Computed values

Task: estimate the PBEsol result for monoclinic Sn4CuAu3 (P2/m, no. 10) (remark: doubtful: it includes the strain energy of another functional's geometry).
Answer: formation enthalpy -0.15 eV per atom

Q: What does PBE give for trigonal HgCd5Te6 (P3m1, no. 156) (remark: doubtful: it includes the strain energy of another functional's geometry)?
A: The formation enthalpy is -0.39 eV per atom.

Q: What does r²SCAN give for MgAl2CGe (P3m1) (remark: doubtful: it includes the strain energy of another functional's geometry)?
A: The formation enthalpy is 0.09 eV per atom.

Task: estimate the LDA result for monoclinic InB7N8 (Cm, no. 8) (remark: doubtful: it includes the strain energy of another functional's geometry).
Answer: formation enthalpy -1.09 eV per atom

Task: estimate the PBE result for orthorhombic scandium tantalate (ScTaO4) (Cmc21, no. 36).
Answer: formation enthalpy -3.08 eV per atom

Task: estimate the MACE-MPA-0 (machine-learned potential) result for tetragonal Pt3Co3Mg2C2 (P-4m2, no. 115).
Answer: formation enthalpy -0.12 eV per atom

Task: estimate the LDA result for orthorhombic K3PS2Se2 (Fmm2, no. 42).
Answer: formation enthalpy -0.98 eV per atom

Q: What does rev-vdW-DF2 give for orthorhombic PbSnO2 (Cmc21, no. 36)?
A: The formation enthalpy is -1.29 eV per atom.

Task: estimate the PBE result for cubic NiNbSi (F-43m, no. 216) (remark: doubtful: it includes the strain energy of another functional's geometry).
Answer: formation enthalpy -0.34 eV per atom

Q: What does SevenNet-l3i5 (machine-learned potential) give for Sc2InGaN4 (P2/m)?
A: The formation enthalpy is -0.88 eV per atom.

Q: What does LDA give for hexagonal TiSeTe (P-6m2, no. 187) (remark: doubtful: it includes the strain energy of another functional's geometry)?
A: The formation enthalpy is -0.78 eV per atom.

Task: estimate the vdW-DF-C09 result for tetragonal Sb2Ba2CuO6 (I4/mmm, no. 139).
Answer: formation enthalpy -1.79 eV per atom

Task: estimate the PET-OMAD-S (machine-learned potential) result for orthorhombic Si2CSn (Pmm2, no. 25).
Answer: formation enthalpy 0.44 eV per atom

Task: estimate the PET-MAD-S 1.6 (machine-learned potential) result for cubic ordered Al0.75In0.25N (Pm-3m, no. 221).
Answer: formation enthalpy -0.87 eV per atom

Task: estimate the MACE-MPA-0 (machine-learned potential) result for Ge2BiGaTe5 (P3m1) (P3m1 order with 10% unlike pairs) (remark: doubtful: it includes the strain energy of another functional's geometry).
Answer: formation enthalpy -0.16 eV per atom

Task: estimate the PBEsol result for cubic perovskite PbSnO3 (Pm-3m).
Answer: formation enthalpy -1.46 eV per atom

Q: What does PBEsol give for orthorhombic TaVO4 (Pnc2, no. 30)?
A: The formation enthalpy is -2.64 eV per atom.

Q: What does PBEsol give for Zr3Ta5C8 (R-3m)?
A: The formation enthalpy is -0.81 eV per atom.

Q: What does PBEsol give for beta-silicon nitride (P63/m, no. 176) (initial symmetry P63/m)?
A: The formation enthalpy is -1.26 eV per atom.
Measurements on it find a formation enthalpy of -828 kJ/mol, or -1.226 eV/atom (powder, 298.15 K, fluorine combustion calorimetry).

Q: What does PBE give for tetragonal ZrAl2BaO6 (P4/mmm, no. 123)?
A: The formation enthalpy is -2.85 eV per atom.

Task: estimate the PBE result for tetragonal NbTaVC3 (I4mm, no. 107) (remark: doubtful: it includes the strain energy of another functional's geometry).
Answer: formation enthalpy -0.53 eV per atom

Task: estimate the r²SCAN result for PbCaTi2O6 (P4/mmm).
Answer: formation enthalpy -2.95 eV per atom

Task: estimate the RPBE result for rhombohedral TaNbC (R3m, no. 160).
Answer: formation enthalpy -0.51 eV per atom

Task: estimate the PET-OMat-S (machine-learned potential) result for NiCr2Se4 (Fd-3m).
Answer: formation enthalpy -0.45 eV per atom

Q: What does RPBE give for HfTaV2Si4 (Pmmm) (remark: doubtful: it includes the strain energy of another functional's geometry)?
A: The formation enthalpy is -0.26 eV per atom.

Task: estimate the r2SCAN+rVV10 result for monoclinic lithium metathiogermanate (Li2GeS3) (Cc, no. 9) (remark: doubtful: it includes the strain energy of another functional's geometry).
Answer: formation enthalpy -1.09 eV per atom

Q: What does PBE give for orthorhombic PdPtFeMn (Pmmm, no. 47) (remark: not the ground state)?
A: The formation enthalpy is -0.17 eV per atom.

Q: What does r²SCAN give for orthorhombic ReVTi (Imma, no. 74) (remark: doubtful: it includes the strain energy of another functional's geometry)?
A: The formation enthalpy is -0.35 eV per atom.

Q: What does MACE-MPA-0 (machine-learned potential) give for Pb5C3Ge2 (R3m)?
A: The formation enthalpy is 0.51 eV per atom.

Task: estimate the PBE+U result for rhombohedral Mn6LuNaO8 (R3, no. 146).
Answer: formation enthalpy -2.10 eV per atom

Task: estimate the LDA result for tetragonal perovskite RbTaO3 (P4mm).
Answer: formation enthalpy -2.95 eV per atom

Task: estimate the r²SCAN result for Li6O2ClBr (P4/mmm) (remark: doubtful: it includes the strain energy of another functional's geometry).
Answer: formation enthalpy -1.96 eV per atom